Simulation summary

vanadium dioxide(R), (100) face, 6.8 Å film | PBEsol | E_surf 0.8 J/m^2
CGeSi2 (11-20) (R3m, No. 160), 7.1 Å film | PBEsol+D3(BJ) | density of states N(E) averaged over approximately E_F ± 0.2 eV 0.212 states/eV per atom
ordered PbS0.8Se0.2 (C2/m, No. 12), neutral point defect S_i, 30-atom cell, from the pure elements | r2SCAN (remark: doubtful: it includes the strain energy of another functional's geometry) | ΔE_f 1.8 eV
rutile-type CaBr2 (P42/mnm), (001) surface, 8.8 Å film | PBEsol+D3 (remark: doubtful: it includes the strain energy of another functional's geometry) | E_surf 0.4 J/m^2
AlGa2In2N6Sc (Cm, No. 8) | PW91 (remark: doubtful: it includes the strain energy of another functional's geometry) | mixing enthalpy with respect to Cm ScIn2Ga3N6 and Cm ScIn2Al3N6 -0.441 meV per atom
KNO3 (R3m), (11-20) surface, 8.3 Å film | PBE0@PBE | computed minimum direct energy gap 6.077 eV
Al2Cu (P-3m1, No. 164), under +2% of biaxial strain in the (0001) plane ({111} on the underlying cubic axes) | PBEsol (remark: doubtful) | density of states N(E) averaged over approximately E_F ± 0.4 eV 0.300 states/eV per atom
C3HfNbTa (P3m1, No. 156), point defect Na_Hf, 1 in 4 | PBE | ΔE_sub 4.9 eV
CrHfN3Nb (P3m1, No. 156) | PBE (remark: doubtful) | density of states N(E) averaged over approximately E_F ± 0.4 eV 0.295 states/eV per atom
Co2Cu (C2/m) | MEAM (force field) | bulk modulus K 172 GPa
Cd2P2O7 (C2/m) | PBE | volume per atom 13 Å^3/atom; vs measured: Cd2P2O7 (P-1): volume 12.12 Å³/atom (292 K, diffraction)
C40 niobium disilicide (0001) (P6222, No. 180), 8.8 Å film | PBEsol | E_surf 2.5 J/m^2
Al3Ga5In2N10 (Pm, No. 6) | AM05 (remark: doubtful: it includes the strain energy of another functional's geometry) | ΔH_f -0.5 eV/atom
MoSeTe (R3m, No. 160), freestanding sheet, 1 layer | MACE-MPA-0+D3(BJ) (machine-learned potential) | ΔH_f -0.3 eV/atom
Na3LiV4O12 (C2) | SCAN | computed band gap E_g 3.4 eV
Au2SnTe3 (100) (Imm2, No. 44), 9.1 Å film | PBE | work function φ 4.6 eV
zinc-blende Si0.5Ge0.5 (110), 21.8 Å film, hydrogen-capped | r2SCAN+rVV10 | CBM depth below vacuum 3.6 eV
Mo (Im-3m), (001) surface, 4.7 Å film | PBE | ⟨d_NN⟩ 2.667 Å | distance between the top and bottom atomic planes of the slab 2.914 Å | shortest interatomic distance 2.667 Å
O4TaW (100) (Cmmm, No. 65), 10.5 Å film | PBE (remark: doubtful) | density of states N(E) averaged over approximately E_F ± 0.2 eV 0.460 states/eV per atom
Ga2InN6ScY2 (Cm, No. 8) | PET-OMat-S (machine-learned potential) | volume per atom 13 Å^3/atom
As2BePb (R3m, No. 160) | r2SCAN | volume per atom 24 Å^3/atom
HfTi3N4 (P4/mmm), C substituting for N (next to 6 Ti), 6.25% C | PBE | lattice parameter a 3.074 Å | lattice constant c 8.691 Å | ⟨d_NN⟩ (dopant site, 6-fold coordination) 2.115 Å | change in average atomic volume 0.303 %
BiSbTe3 (P2/m, No. 10) | LDA | volume per atom 32 Å^3/atom
Hg4ZnSe5 (R3m), (11-20) surface, 4.3 Å film | LAK | computed band gap E_g 1.6 eV
ilmenite-type lithium tantalate, point defect W_Ta, 25% W | PBE | lattice parameter a 5.249 Å | lattice constant c 14.41 Å | ⟨d_NN⟩ (dopant site, 6-fold coordination) 2.002 Å | change in average atomic volume -0.806 %
BiSb3Te6 (Cm) | PW91 (remark: doubtful: it includes the strain energy of another functional's geometry) | ΔH_f -0.1 eV/atom
ScSbSeTe2 (R3m), sheet, 1 layer | rev-vdW-DF2 (remark: doubtful) | ionization potential (IP) 5.8 eV
Ga2Al3As5 (R3m), (11-20) surface, 4.1 Å film | PBE | ⟨d_NN⟩ 2.421 Å | distance between the top and bottom atomic planes of the slab 2.526 Å | shortest interatomic distance 2.414 Å
AlBN2 (11-20) (P3m1, No. 156), 7.1 Å film | TPSS | computed minimum direct energy gap 2.699 eV
Cd3Hg3STe5 (Cm), neutral Cd interstitial, 36-atom cell | r2SCAN | computed largest gap near E_F 0.497 eV | computed gap between the highest occupied and lowest unoccupied levels 0.497 eV
4H-silicon carbide (10-10), 8.0 Å film, hydrogen-capped | HSE06@PBE | computed band gap E_g 3.8 eV; vs measured: bulk SiC (4H polytype, P63mc): band gap 3.26 eV
1T-TiSe2 (P-3m1) | PBEsol | density of states N(E) averaged over approximately E_F ± 0.2 eV 0.313 states/eV per atom | mean Fermi velocity ⟨v_F⟩ 4.296 10⁵ m/s